First-principles data

hybrid DFT (HSE06) predicts that cubic CaSiO3 perovskite in Pm-3m (at 9 GPa) has a theoretical smallest direct gap of 7.501 eV and a harmonic mean of the directional hole effective masses of 0.840 m0.
PET-OMat-S (machine-learned potential) gives Hf5TiRh4 in P4/mmm a formation energy from the elements of -0.7 eV per atom.
LAK predicts that lanthanum scandium bismuth antimonide (La3ScBiSb3) in Amm2 (remark: doubtful: it includes the strain energy of another functional's geometry) has a formation energy from the elements of -1.2 eV per atom.
hybrid DFT (HSE06) predicts that sodium zinc tin selenide (Na2ZnSnSe4) in I-42m (at p = 1 GPa) has a relative volume variation of -3.434 %.
DFT (r2SCAN) gives lutetium platinum carbide (LuPtC2) in P4/nmm a density of states within about 0.2 eV of the Fermi energy of 0.244 states/eV per atom.
DFT (PBEsol) predicts that Zn3SiGe2C3S3 in P31c has a harmonic mean of the directional hole effective masses of 0.499 m0 and an E − E(P31m order, 67% unlike pairs) of 2.153 meV/atom.
DFT (PBEsol) predicts that intermetallic Rh2Cu7 in P-31m (remark: without LO-TO splitting) has a highest phonon wavenumber at q = 0 (without LO–TO splitting) of 249 cm-1.
DFT (r2SCAN) gives intermetallic BaLa2Co in R-3m (remark: without LO-TO splitting) a highest phonon wavenumber at q = 0 (without LO–TO splitting) of 140 cm-1.
DFT (r2SCAN) gives MgLa2Co2 in Cmmm (-2.4% uniaxial strain along [001]) a theoretical band-gap energy of 0.0 eV.
DFT (PBEsol) predicts that FeCoPtNi in P2/m has a density of states within about 0.2 eV of the Fermi energy of 0.865 states/eV per atom, an average vF of 3.332 10⁵ m/s, a spin polarization near EF of -57.31 % and a maximum spin magnetic moment on a single atom of 2.900 Bohr magnetons.
DFT (PBEsol) predicts that intermetallic Cu2Au2In3Sn in Pmm2 has a V/N of 19 Å^3/atom.
MS-PBEl predicts that MnCr2SiSe6 in R3 (ε_biax = +1% in the (0001) plane) has a theoretical band-gap energy of 0.3 eV.
optPBE-vdW predicts that In4NP2As in P-4m2 (Pmm2 order with 57% unlike pairs) (remark: doubtful: it includes the strain energy of another functional's geometry) has an E − E(Pmm2 order, 29% unlike pairs) of -3.918 meV/atom.
r2SCAN+D3(BJ) gives C5H10N2Te2 in C2/c a shortest bond length from Te to its first coordination sphere of 2.239 angstrom and a first-shell Te bond distance (max.) of 2.251 angstrom.
M06-SX predicts that NaSeO2F in P21/m has a theoretical band-gap energy of 5.7 eV.
vdW-DF-cx gives intermetallic BaLa4Y4 in I4/mmm a density of states within about 0.2 eV of the Fermi energy of 1.455 states/eV per atom.
HISS predicts that CO2-III in Cmce (at 0.5 GPa) has a theoretical band-gap energy of 9.4 eV.
DFT (PBEsol) gives CdHg5S5Se in P3m1 a VRH shear modulus G of 15.44 GPa, a Young's modulus (Voigt–Reuss–Hill average) of 42.55 GPa, an elastic constant C11 of 80.33 GPa, an elastic constant C12 of 51.36 GPa, an elastic constant C13 of 42.35 GPa and an elastic constant C33 of 91.22 GPa.
AM05 gives sodium tantalum oxide (NaTaO2) in P63/mmc a theoretical smallest direct gap of 1.396 eV.
DFT (r2SCAN) predicts that calcium niobium oxide (Ca2Nb2O7) in C2/m has a V/N of 16 Å^3/atom. When Ca2Nb2O7 (Pna21) is measured, the volume is 12.72 Å³/atom (diffraction).
hybrid DFT (HSE06) gives calcium copper hafnium sulfide (CaCu2HfS4) in I222 (at p = 3 GPa) an E_onset (α = 10 μm⁻¹) of 2.549 eV, a reflectance (589 nm) of 27.04 %, a n(589 nm) of 3.151, an absorption index k at 589 nm of 0.208, a n(193 nm) of 2.525 and an absorption index k at 193 nm of 1.752.
hybrid DFT (HSE06) gives titanium manganese iridium germanide (TiMnIrGe) in F-43m a ν (Hill average) of 0.262, a longitudinal acoustic velocity (polycrystalline average) of 6.087 km/s, a shear sound speed (polycrystalline) of 3.456 km/s and a Debye temperature from elastic constants of 483.8 K.
r2SCAN+D3(BJ) predicts that C4H12F4O2Se2Sn2 in P-1 (+2.4% uniaxial strain parallel to [100]) has a V/N of 12 Å^3/atom.
DD-RSH-CAM predicts that Al2O3 in Pnma has a theoretical smallest direct gap of 7.999 eV. When Al2O3 (R-3c) is measured, the band gap is 8.8 eV.